{"formula": "β-MoGe2", "sg": "I4/mmm", "xc": "PBEsol", "remark": "without LO-TO splitting", "ω_max(Γ) [cm⁻¹]": 277}
{"formula": "GeSi₃", "sg": "#160", "case": "at 4 GPa", "xc": "Tersoff (force field)", "remark": "without LO-TO splitting", "ω_max(Γ) [cm⁻¹]": 547, "measured": "Si0.75Ge0.25 (diamond-type random alloy, Fd-3m): highest zone-centre phonon = 502 cm⁻¹ (film, 300 K, Raman scattering)"}
{"formula": "HfSSe", "case": "atomically thin sheet", "xc": "PBEsol", "remark": "without LO-TO splitting", "ω_max(Γ) [cm⁻¹]": 310}
{"formula": "gallium monophosphide", "case": "sheared by +4.5% between the [110] and [001] axes", "xc": "PET-MAD-S 1.6 (machine-learned potential)", "remark": "without LO-TO splitting", "ω_max(Γ) [cm⁻¹]": 361, "measured": "unstrained GaP (zincblende, F-43m): highest zone-centre phonon = 365 cm⁻¹ (quoted experimental phonon frequency)"}
{"formula": "AlB2-type titanium diboride", "sg": "#191", "case": "at 4 GPa", "xc": "PBE", "remark": "without LO-TO splitting", "ω_max(Γ) [cm⁻¹]": 898}
{"formula": "ScPb2TaO6", "sg": "Amm2", "case": "+3.6% biaxial strain in the (010) plane", "xc": "SevenNet-l3i5 (machine-learned potential)", "remark": "without LO-TO splitting", "ω_max(Γ) [cm⁻¹]": 655, "measured": "unstrained ScPb2TaO6 (Fm-3m): highest zone-centre phonon = 830 cm⁻¹ (Raman scattering)"}
{"formula": "Sc₂CO", "sg": "#187", "xc": "PBE", "remark": "without LO-TO splitting", "ω_max(Γ) [cm⁻¹]": 523}
{"formula": "Cd₂SnS₂Te", "sg": "#44", "xc": "PET-OMat-S (machine-learned potential)", "remark": "without LO-TO splitting", "ω_max(Γ) [cm⁻¹]": 182}
{"formula": "GaBPSb", "sg": "#156", "case": "+1.6% (101̄0) biaxial strain, out-of-plane dimension fixed", "xc": "PET-MAD-S 1.6 (machine-learned potential)", "remark": "without LO-TO splitting", "ω_max(Γ) [cm⁻¹]": 646}
{"formula": "SrLaAuSi₃", "sg": "#38", "xc": "PET-MAD-S 1.6 (machine-learned potential)", "remark": "without LO-TO splitting", "ω_max(Γ) [cm⁻¹]": 426}
{"formula": "TaNbN₂", "sg": "#156", "xc": "PET-MAD-S 1.6 (machine-learned potential)", "remark": "without LO-TO splitting", "ω_max(Γ) [cm⁻¹]": 703}
{"formula": "magnesium tin nitride", "sg": "#156", "xc": "PBEsol", "remark": "without LO-TO splitting", "ω_max(Γ) [cm⁻¹]": 658}
{"formula": "wurtzite mercury(II) sulfide", "case": "uniaxial strain ε = -1.2% along [112̄0]", "xc": "Stillinger-Weber (force field)", "remark": "without LO-TO splitting", "ω_max(Γ) [cm⁻¹]": 351, "measured": "unstrained HgS (P3121): highest zone-centre phonon = 342 cm⁻¹ (Raman and infrared spectroscopy)"}
{"formula": "TaNbC", "sg": "P-3m1", "xc": "r2SCAN", "remark": "without LO-TO splitting", "ω_max(Γ) [cm⁻¹]": 630}
{"formula": "ZrHfO4", "sg": "I-4m2", "xc": "PBEsol", "remark": "without LO-TO splitting", "ω_max(Γ) [cm⁻¹]": 637}
{"formula": "elemental silicon", "xc": "r2SCAN", "remark": "without LO-TO splitting", "ω_max(Γ) [cm⁻¹]": 519, "measured": "highest zone-centre phonon = 520.4 cm⁻¹ (diamond cubic, Raman spectroscopy)"}